Task: estimate the SevenNet-l3i5 (machine-learned potential) result for Sr3Lu2O5Te (space group No. 123).
Answer: formation energy -2.93 eV/atom

Task: estimate the AM05 result for SrAl2Zn2Ga2 (space group No. 166) (remark: doubtful: it includes the strain energy of another functional's geometry).
Answer: formation energy -0.22 eV/atom

Q: What does DFT-r2SCAN give for ZrTi2SSe5 (space group No. 156) (remark: doubtful: it includes the strain energy of another functional's geometry)?
A: The formation energy is -1.42 eV/atom.

Q: What does DFT-r2SCAN give for Ac4N2Se3 (space group C2/m)?
A: The formation energy is -2.03 eV/atom.

Q: What does DFT-HSE06 give for Co4HfGa3 (space group No. 229) (remark: doubtful)?
A: The formation energy is -0.23 eV/atom.

Q: What does SevenNet-l3i5+D3(BJ) (machine-learned potential) give for MgBi2Te4 (space group R-3m)?
A: The formation energy is -0.41 eV/atom.

Q: What does r2SCAN+D4 give for LaSeO3H (space group No. 11)?
A: The formation energy is -1.67 eV/atom.

Q: What does PET-OMat-S (machine-learned potential) give for Sr2Zn2In2Al3Ga (space group No. 5)?
A: The formation energy is -0.28 eV/atom.

Task: estimate the PET-MAD-S 1.6 (machine-learned potential) result for BeHg3TeS3 (space group R3m).
Answer: formation energy -0.39 eV/atom

Q: What does DFT-r2SCAN give for Rh2CdZn3 (space group Cmmm)?
A: The formation energy is -0.32 eV/atom.

Task: estimate the SCAN+rVV10 result for Ca2CdTeO6 (space group R3).
Answer: formation energy -2.25 eV/atom

Task: estimate the SG4 result for CsRb2Bi (space group No. 225).
Answer: formation energy -0.31 eV/atom

Q: What does AM05 give for ZrTiSe4 (space group P-1) (remark: doubtful: it includes the strain energy of another functional's geometry)?
A: The formation energy is -1.13 eV/atom.

Q: What does OFR2 give for La3Zn3Si2Ge (space group No. 155)?
A: The formation energy is -0.73 eV/atom.

Task: estimate the SevenNet-l3i5 (machine-learned potential) result for AgVGe (space group P4/nmm).
Answer: formation energy -0.08 eV/atom

Task: estimate the DFT-r2SCAN result for Mn2GaGe (space group Fm-3m).
Answer: formation energy 0.03 eV/atom

Task: estimate the WC result for barium metavanadate (BaV2O6) (space group No. 21) (remark: doubtful: it includes the strain energy of another functional's geometry).
Answer: formation energy -2.60 eV/atom
As measured, BaV2O6 (C222) has a formation enthalpy of -2280 kJ/mol (298 K, thermochemical tables).

Q: What does TPSS give for V2NSb (space group P63/mmc)?
A: The formation energy is -0.57 eV/atom.

Q: What does DFT-PBEsol give for Y3ScS4 (space group Pm-3m)?
A: The formation energy is -2.10 eV/atom.

Q: What does MACE-MPA-0 (machine-learned potential) give for Ba2AlAsO6 (space group No. 225)?
A: The formation energy is -2.42 eV/atom.

Task: estimate the LAK result for KAgAlGaS4 (space group No. 82) (remark: doubtful: it includes the strain energy of another functional's geometry).
Answer: formation energy -1.02 eV/atom

Q: What does WC give for ZrNi2Sn (space group No. 194)?
A: The formation energy is -0.51 eV/atom.

Q: What does RPA@r2SCAN give for LiBaBO3 (space group No. 12)?
A: The formation energy is -2.79 eV/atom.

Q: What does DFT-PBEsol give for Ta3W6NbCo2 (space group No. 71)?
A: The formation energy is 0.05 eV/atom.